crystal	space group	system	theory	remark	result	expt.
AlCoFeLi2S5	P1, no. 1	-	the RPA on formation and cohesion (on r2SCAN's orbitals)	from ferromagnetic hcp Co	RPA energy of formation ΔEf -1.03 eV/atom	-
Ni2U	P63/mmc, no. 194	-	r²SCAN	-	volume 14.3 Å^3/atom	volume = 14.69 Å³/atom (diffraction)
(111) Au3Os5Ta24 surface	C222, no. 21	-	r²SCAN	-	E_surf 2.79 J m⁻²	-
R-phase BiFeO3	-	-	r2SCAN+U+rVV10	-	ΔEf -1.55 eV/atom	-
AgO5SmU	P21/c, no. 14	-	r²SCAN	-	mass density 7.95 g/cm3; energy relative to competing phases 40 meV/atom	-
(116) As2CdSn2 surface	I41/amd, no. 141	-	r2SCAN+rVV10	-	E_surf 0.53 J m⁻²	-
Co2PtTi	P4/mmm, no. 123	-	r²SCAN	-	calculated VBM–CBM gap 0.00 eV	-
FeRu4Al3	P4/mmm	-	r²SCAN	-	maximum atomic magnetic moment μ_max 3.07 μ_B; magnetization 0.00 T; spin polarization ratio at the Fermi energy (absolute value) 0.00 %; ferromagnetic stabilization energy relative to the lowest competing magnetic order -66 meV per magnetic atom	-
Bi6Mg10MnTe2	Pm, no. 6	-	r2SCAN+rVV10	-	ΔEf -0.41 eV/atom	-
NiCoMnMo4B7N7SeS7Br3Cl3	P3	-	r2SCAN+rVV10	-	mass density 4.00 g/cm3; energy relative to competing phases 21 meV/atom; cohesive energy (E_coh) 5.37 eV/atom	-
CrKSb	P4/nmm, no. 129	-	HSE06	-	calculated VBM–CBM gap 0.00 eV	-
Cd3Ni2SnO7	R-3m	-	r2SCAN+U	-	ΔEf -0.91 eV/atom	-
Cs6GaBi3	P21/m	-	r2SCAN+rVV10	-	bulk modulus B0 13 GPa	-
Co2InAlO6	C2/m	-	r2SCAN+U	-	mass density 5.66 g/cm3; energy relative to competing phases 64 meV/atom	-
(010) Au2PdV3 surface	C2/m, no. 12	-	r²SCAN	-	E_surf 1.44 J m⁻²	-
LiScGeS4	Pnma	gap: G0W0, wavelength: 589, thickness: 500	r2SCAN with independent particles and G0W0's gap, where absorption reaches 1 per μm	-	optical absorption edge taken at α = 1 μm⁻¹ 3.55 eV	-
Fe2GeN4Zn	R-3m, no. 166	-	r²SCAN	-	volume 10.3 Å^3/atom	-
BaO4Zn3	C2221, no. 20	-	r²SCAN	-	volume 15.7 Å^3/atom	-
(110) CClN surface	Pmmn, no. 59	-	r²SCAN	-	ionization potential (IP) 8.08 eV	-
Bi2CrSbS6	P21/m	-	r2SCAN+rVV10	-	ΔEf -0.55 eV/atom	-
N6Nb4V	P-6c2, no. 188	-	PBEsol	-	ΔEf -1.23 eV/atom	-
Al2MoTi3	Cmmm, no. 65	-	r²SCAN	-	rigidity modulus 68.9 GPa; elastic modulus 178 GPa	-
CoF6Fe	P6/m, no. 175	-	r2SCAN+U	the magnetic order is undecided	maximum atomic magnetic moment μ_max 4.08 μ_B; magnetization 0.03 T; ferromagnetic stabilization energy relative to the lowest competing magnetic order -136 meV per magnetic atom	-
Mg4Ni2MnO8	Pmmn	-	r2SCAN+U	-	volume 9.7 Å^3/atom	-
AuBaInO4	C2/c, no. 15	-	r²SCAN	-	net magnetic moment μ 0.00 μB/atom	-
IrSiTa	Pnma, no. 62	-	the RPA on formation and cohesion (on r2SCAN's orbitals)	-	RPA energy of formation ΔEf -0.82 eV/atom; RPA cohesive energy 7.41 eV/atom	-
Cs2MgAu4	Pnma	(111) surface	r²SCAN	perhaps lowered by a distortion	E_surf 0.31 J m⁻²	-
F4Si	I-43m, no. 217	-	r2SCAN+D4	-	rigidity modulus 5 GPa; elastic modulus 13 GPa	-
CMn3Y	Pm-3m, no. 221	-	r²SCAN	-	net magnetic moment μ 0.00 μB/atom	-
AsBiCd	I212121, no. 24	-	r2SCAN+rVV10	-	net magnetic moment μ 0.00 μB/atom	-
VCr2CoAs3	C2/m	-	r2SCAN+rVV10	-	mass density 6.84 g/cm3; energy relative to competing phases 97 meV/atom; cohesive energy (E_coh) 4.14 eV/atom; N(EF) 0.55 per eV per atom	-
Cu4La4O9	Pm, no. 6	-	r2SCAN+U	-	ΔEf -2.47 eV/atom	-